First-principles data

Hf2 Mg1 O5 in #9, without spin polarization by r²SCAN → E$_{form}$ -3.5 eV/atom
Pb2 S1 in #164 by r²SCAN+rVV10 → net spin moment 0.0 μ_B/atom
Co1 La1 Zn2 in #63 by PBE → bulk modulus 72 GPa
N3 P1 Si1 in #8 by HSE06 → computed direct gap E$_{g}$^dir 5.26 eV
Ag1 Te1 Tl1 in #189 by PBE → E$_{form}$ -0.2 eV/atom; vs experimental value: Ag1 Te1 Tl1 (Pnma): formation enthalpy = -64 kJ/mol (at 298 K, by electromotive force measurements)
C3 Li2 N3 Tl1 in #8 by r²SCAN → E$_{form}$ -0.1 eV/atom
KNi4Te2Se2 in I4/mmm by r²SCAN → D$_{calc}$ 6.12 g/cm3, E$_{hull}$ (compound itself excluded from the hull) 30 meV atom⁻¹, cohesion energy 3.66 eV/atom, electronic density of states at the Fermi level N(E$_{F}$) 0.56 per eV per atom
Cr1 K1 Mn1 Se2 in #131 by r²SCAN → computed direct gap E$_{g}$^dir 0.58 eV
Au1 Rb1 Se3 U1 in #63 by r²SCAN+rVV10 (remark: the magnetic order is undecided) → net spin moment 0.3 μ_B/atom
Br3 Sc1 in #194 by r²SCAN+D4 → E$_{form}$ -1.8 eV/atom; vs experimental value: Br3 Sc1 (R-3): formation enthalpy = -743.1 kJ/mol, or -1.925 eV/atom (298 K)
half-Heusler LuAuSn by r²SCAN → E$_{form}$ -0.9 eV/atom
Al1 O4 P1 in #82 by an optimally tuned hybrid → computed bandgap 10.5 eV; vs experimental value: Al1 O4 P1 (phase not stated): optical gap = 8.1 eV
YAuIn in F-43m by r²SCAN → D$_{calc}$ 8.68 g/cm3, E$_{hull}$ (compound itself excluded from the hull) 96 meV atom⁻¹, cohesion energy 4.09 eV/atom, electronic density of states at the Fermi level N(E$_{F}$) 1.32 per eV per atom
Ag2 Cd1 I2 S1 in #36 by HSEsol → computed bandgap 2.1 eV
Se1 V2 in #129 by r²SCAN → volume per atom 16 A^3/atom
Co3 Fe1 in #71 by r²SCAN → volume per atom 11 A^3/atom
F1 O3 Ti2 in #38 by r²SCANh → volume per atom 11 A^3/atom
Na3 S4 Ta1 in #217 by PBE → D$_{calc}$ 3.34 g/cm3, cohesion energy 4.08 eV/atom
Bi1 I1 Te1 in #156 by HSE06+D3 → computed bandgap 1.6 eV; vs experimental value: band gap = 0.38 eV (trigonal layered ambient-pressure phase)
V5C4P in P-6m2 by PBE → net spin moment 0.0 μ_B/atom
O3 Pb1 Tl4 in #156 by r²SCAN → effective electron mass m$_{n}$* in the direction of lowest mass 0.14 m0, maximum directional electron effective mass 0.36 m0, electron density-of-states effective mass 0.25 m0, interband spacing to the next-higher band at the electron band edge 2.10 eV, minimum CB to CB+1 separation ΔE$_{min}$ around the CBM 1.81 eV, splitting between the spin-up and spin-down conduction band minima 0.00 eV
As1 K1 Pt1 in #176 by r²SCAN → E$_{form}$ -0.6 eV/atom
Li2MnF5 in C2/c by r²SCAN+rVV10 → E$_{form}$ -3.1 eV/atom
Ni5 O6 in #12 by r²SCAN → computed direct gap E$_{g}$^dir 0.29 eV